Calculated properties

With PET-MAD-S 1.6 (machine-learned potential), we obtain for hexagonal CaAgAs (calcium silver arsenide) (P-62m) (+1.6% equibiaxial strain in (0001), other strain components zero) (remark: without LO-TO splitting) a highest zone-center phonon frequency of 228 cm-1. Calculations on trigonal InBP₂ (P-3m1) with GGA-PBEsol yield a volume of 16.3 Å³/atom. With r²SCAN, we obtain for an isolated sheet of MgAu₂SiS₄ an ionization energy of 5.63 eV. With r²SCAN, we obtain for Nb₂CIn MAX phase (P6₃/mmc) a density of states within about 0.2 eV of the Fermi level of 0.428 states/eV per atom. Calculations on GeCSi6 (Pm) (-1.5% biaxial strain in the (001) plane) with GFN1-xTB (tight binding) yield a density of states within about 0.2 eV of the Fermi level of 0.113 states/eV per atom, an energy relative to the unstrained cell of 5.249 meV/atom and a mean in-plane stress, positive in tension of -2.845 GPa. Calculations on tetragonal PbTiO₃ (P4mm) (ε_[110] = -1.5%, uniaxial) with GW (G0W0@PBE) yield a calculated smallest direct gap of 4.434 eV. Calculations on monoclinic Ge₅Si₃ (Cm) ((001) biaxial strain, ε = +1%) with GGA-PBEsol yield an energy relative to the unstrained cell of 2.134 meV/atom and a mean in-plane stress, positive in tension of 1.559 GPa. Calculations on orthorhombic PbAl₂HfO₆ (lead aluminum hafnium oxide) (Imm2) with revPBE yield a hole mass (harmonic mean over directions) of 1.270 m_e. Calculations on Ca2CdNiO6 (P4/mmm) (on the lattice of Ca2MnNiO6) with GGA-PBEsol yield a mean distance to the nearest neighbour of 1.944 Å and a mean distance from the Cd site to its 6 nearest neighbours of 1.897 Å. Calculations on YScN2 (P4/mmm) with DFT-LDA (remark: without LO-TO splitting) yield a highest zone-center phonon frequency of 538 cm-1. With r²SCAN, we obtain for orthorhombic TiZr₃O₈ (titanium zirconium oxide) (C222) a volume of 13.6 Å³/atom. Calculations on orthorhombic NdOBr (Cmme) (ε_[100] = +1.5%, uniaxial) with MACE-MPA-0 (machine-learned potential) yield a volume of 20.8 Å³/atom. In the lab, unstrained NdOBr (P4/nmm) shows a volume of 20.49 Å³/atom (diffraction). With r²SCAN, we obtain for tetragonal SnZrO₃ (tin zirconium oxide) (P4mm) a calculated smallest direct gap of 2.439 eV. With PBE+U, we obtain for monoclinic FeCoP₂O₈ (P2₁/m) a volume of 11.8 Å³/atom. Calculations on Li16Sb2N8O (R-3) with SevenNet-l3i5 (machine-learned potential) yield an elastic constant C44 of 70.56 GPa, a Poisson's ratio (Hill average) of 0.211, a longitudinal speed of sound in a polycrystal of 7.393 km/s, a transverse speed of sound in a polycrystal of 4.472 km/s and an elastic Debye temperature of 683.6 K. Calculations on chalcopyrite CuBS₂ ((001) biaxial strain, ε = +0.5%) with MACE-MPA-0 (machine-learned potential) yield a volume of 14.4 Å³/atom.